Calculated properties

| Compound | Space group | System | Theory | Remark | Result | experimental value |
|---|---|---|---|---|---|---|
| rhombohedral AuGaTe₂ | R3m | (112̄0) surface plane, 4.5 Å thick film | DFT-PBE | - | mean distance to the nearest neighbour 2.624 Å; distance between the film's outermost nuclei 3.437 Å; shortest distance between two atoms 2.614 Å | - |
| Pd | Fm-3m | - | SCAN | doubtful | density of states within about 0.4 eV of the Fermi level 1.576 states/eV per atom | - |
| HfTaSi | Fmmm | (110) surface, 6.7 Å film | DFT-PBE | - | mean distance to the nearest neighbour 2.655 Å; distance between the film's outermost nuclei 5.477 Å; shortest distance between two atoms 2.581 Å | - |
| Ga₈Te₃SeS₄ | - | free-standing 2D crystal | DFT (LDA) | - | mean distance to the nearest neighbour 2.427 Å; height between the outermost atoms 4.794 Å; lattice constant a 7.495 Å; mean distance from Se to its 3 nearest neighbours 2.425 Å; mean distance from Te to its 3 nearest neighbours 2.580 Å | - |
| monoclinic Sr₃CdGe₄Si | Cm | - | DFT-PBEsol | - | lattice constant a 12.16 Å; lattice constant b 4.278 Å; lattice constant c 8.892 Å; density 5.262 g/cm³; mean distance to the nearest neighbour 2.766 Å; β of the conventional cell 108.8 ° | - |
| monoclinic In₃GaN₄ | Pm | aluminum incorporated on the gallium sublattice, 1 out of 4 | HSE03 | - | calculated widest gap near the Fermi level 0.998 eV; calculated gap between filled and empty levels 0.998 eV | - |
| hexagonal NbWS₄ | P6̄m2 | phosphorus incorporated on the sulfur sublattice (next to 3 W), 6.25% P substitution | GFN1-xTB (tight binding) | - | density of states within about 0.4 eV of the Fermi level 0.618 states/eV per atom | - |
| cubic Cu₂O | Pn3̄m | (111) surface plane, 4.9 Å thick film | vdW-DF-C09 | - | ionization energy 5.42 eV | ionisation energy 5.54 eV (cuprite, simple cubic, (111) face, 300 K, photoemission with 6 eV laser light) |
| 3R-MoSSe | - | free-standing 2D crystal, 5 monolayers | MACE-MPA-0+D3(BJ) (machine-learned potential) | - | cleavage energy 0.58 J/m2 | - |
| tetragonal Zn₅S₄Te | I4̄m2 | (100) surface plane, 3.9 Å thick film | PET-OMat-S+D3(BJ) (machine-learned potential) | doubtful: the cells may differ in a second way, such as a distortion that only some of them made, so their differences needn't come from the stated change | surface energy 0.50 J/m2 | - |
| tetragonal ZrVCoSi₂ | I4̄m2 | - | DFT-PBEsol | - | formation energy -0.61 eV/atom | - |
| Li2SnN2 | P-3m1 | (11-20) surface, 6.5 Å film | revPBE+D3(BJ) | doubtful: it includes the strain energy of another functional's geometry | surface energy 2.16 J/m2 | - |